Computed values

Within r2SCAN, hexagonal GaMo3N5 in P-6m2, hexagonal is found to have a cell volume per atom of 11 Å3/atom.
tetragonal Zn2TeS in I-42d, tetragonal was studied in r2SCAN+rVV10, where its magnetic moment equals 0.0 μB per atom.
tetragonal MnPdBe in P4/mmm, tetragonal was studied in r2SCAN, where its formation energy per atom equals -0.4 eV/atom.
Within r2SCAN+rVV10, trigonal Zr2SnO6 in P321, trigonal is found to have a computed direct gap Eg^dir of 4.33 eV.
trigonal Ca4O3 in P-3, trigonal was studied in r2SCAN (remark: the magnetic order is undecided), where its magnetic moment equals 0.0 μB per atom.
triclinic CmPS3 in P-1, triclinic was studied in r2SCAN+rVV10, where its cell volume per atom equals 25 Å3/atom.
Within r2SCAN, the (110) orthorhombic Fe6GaAl5 surface in Cmmm, orthorhombic is found to have a WF of 4.2 eV.
Within r2SCAN+rVV10, orthorhombic ruthenium diselenide in Pnnm, orthorhombic is found to have a magnetic moment of 0.0 μB per atom.
triclinic Zr2AgSi in P-1, triclinic was studied in the learned potential PET-OMATPES, at its own relaxed structure and not DFT's, where its volume V after geometry optimisation with a machine-learned force field equals 19.04 Å3/atom, its MLIP formation energy (MLIP-relaxed structures) equals -0.578 eV/atom and its machine-learned force field energy above the hull of competing phases at MLFF-optimised geometries equals 45 meV/atom.
the (221) monoclinic Ca2HfRuO6 surface in Cc, monoclinic was studied in r2SCAN, where its surface formation energy equals 1.5 J/m².
Within r2SCAN, triclinic AgScIr2O6 in P-1, triclinic is found to have a cell volume per atom of 12 Å3/atom.
Within r2SCAN+U+rVV10, rhombohedral TiGeO3 in R-3, rhombohedral is found to have a shear modulus μ of 29 GPa and an E of 73 GPa.
hexagonal silicon pyrophosphate in P6_3/m, hexagonal was studied in HSE06, where its magnetic moment equals 0.0 μB per atom.
orthorhombic LiMnSe2 in Pnnm, orthorhombic was studied in r2SCAN, where its computed direct gap Eg^dir equals 0.73 eV.
Within r2SCAN, hexagonal Fe9C in P6_3mc, hexagonal is found to have a largest atomic magnetic moment of 2.97 μB, a μ_0M_s of 2.42 T, an absolute value of the spin polarization at EF of 54 % and an energy by which FM order is favored over the best competing order of 109 meV per magnetic atom.
LaCo4Ni in P-6m2 was studied in r2SCAN, where its crystal density equals 8.27 g/cm3, its ΔE vs. competing phases equals 107 meV/atom, its cohesive energy per atom equals 4.56 eV/atom and its DOS at the Fermi level equals 0.70 per eV per atom.
Within r2SCAN+rVV10, monoclinic CuInGe2P4 in Pc, monoclinic is found to have a magnetic moment of 0.0 μB per atom.
Within r2SCAN, rhombohedral Ti3VN4 in R-3m, rhombohedral is found to have a shear modulus μ of 192 GPa and an E of 469 GPa.
Within PBEsol, Li2GaGe in P-3m1 is found to have a formation energy per atom of -0.3 eV/atom.
Within G₀W₀@r2SCAN (with r2SCAN's spin-orbit coupling added), rhombohedral Ca3LaAs3 in R3c, rhombohedral is found to have a computed lowest direct G₀W₀ quasiparticle gap including SOC of 1.71 eV and a computed minimum direct gap minus fundamental gap from G0W0 with spin-orbit coupling of 0.62 eV.
monoclinic Sr3LaScN4 in P2_1/c, monoclinic was studied in r2SCAN+rVV10, where its crystal density equals 4.88 g/cm3, its ΔE vs. competing phases equals 23 meV/atom and its cohesive energy per atom equals 4.96 eV/atom.
Within r2SCAN+rVV10, monoclinic Co2Zn3Sb4 in P2_1/c, monoclinic is found to have a cell volume per atom of 18 Å3/atom.
Within r2SCAN, monoclinic Cu2TaAl in Cm, monoclinic (no spin) is found to have a formation energy per atom of -0.2 eV/atom.
The (103) surface of Mn2CuZn in P4mm was studied in r2SCAN, where its surface formation energy equals 1.7 J/m².
tetragonal CaFeO2 in P-42_1m, tetragonal (double counting: following, bands: pbesol, kelvin: 600) was studied in PBEsol+DMFT at 600 K with no U on the anions, where its smaller of the magnetic-ion shares of the valence and conduction band edge states in DMFT, taken as 0 when no gap exists or a wide band sets it equals 67 %.
Within r2SCAN, Ba2Ni3Ir5 in Pmc21 (remark: the magnetic order is undecided) is found to have a largest atomic magnetic moment of 0.56 μB, a μ_0M_s of 0.06 T and an absolute value of the spin polarization at EF of 12 %.
orthorhombic ruthenium trioxide in Pnma, orthorhombic was studied in r2SCAN+rVV10, where its formation energy per atom equals -0.8 eV/atom.
Within r2SCAN, trigonal Nb4Mn6CoSi in P-3m1, trigonal is found to have a magnetic moment of 0.0 μB per atom.
In experiments on VO2 (P42/mnm), the volume is 9.77 Å³/atom (diffraction). rutile vanadium dioxide was studied in r2SCAN, where its cell volume per atom equals 10 Å3/atom.
hexagonal Ti2Zn3Ge in P6_3/mmc, hexagonal was studied in r2SCAN, where its formation energy per atom equals -0.3 eV/atom.
triclinic Ag4RuO5 in P-1, triclinic was studied in r2SCAN, where its formation energy per atom equals -0.5 eV/atom.
orthorhombic YIn3O6 in Pmc2_1, orthorhombic was studied in r2SCAN, where its crystal density equals 6.90 g/cm3, its ΔE vs. competing phases equals 65 meV/atom and its cohesive energy per atom equals 5.13 eV/atom.